DFT results

compound & symmetry & functional & cell volume per atom [Å^3/atom] & experiment \\
\hline
BaAg2AlS4 & I222 & r²SCAN & 22.9 & - \\
CmH$_2$Br & R$\bar{3}$m, no. 166 & r²SCAN+rVV10 & 16.5 & - \\
AsClZn$_2$ & I$\bar{4}$2d, no. 122 & r²SCAN & 23.3 & - \\
ordered Rb$_{0.5}$Na$_{0.5}$AlSi & P4mm, no. 99 & r²SCAN & 25.1 & - \\
B$_6$Ba$_7$CrO$_{18}$ & P$\bar{1}$, no. 2 & r²SCAN+U & 14.6 & - \\
Co$_6$Ge$_6$Mg & Immm, no. 71 & r²SCAN & 12.8 & Co6Ge6Mg (P6/mmm): volume = 13.27 Å³/atom (diffraction) \\
CdK$_2$O$_6$Pt$_2$ & C2/m, no. 12 & r²SCAN & 14.6 & - \\
HfTi4Nb2 & R-3m & r²SCAN & 18.4 & - \\
C4H10I3NOPb & P212121 & r²SCAN+rVV10 & 14.5 & volume = 14.70 Å³/atom (100 K, diffraction) \\
La6SnSb5 & C2/m & r²SCAN+rVV10 & 34.8 & - \\
KNaPb2Cl6 & R3 & r²SCAN+rVV10 & 30.3 & - \\
Ca$_6$N$_2$Te$_3$ & I4/mmm, no. 139 & r²SCAN+rVV10 & 25.6 & - \\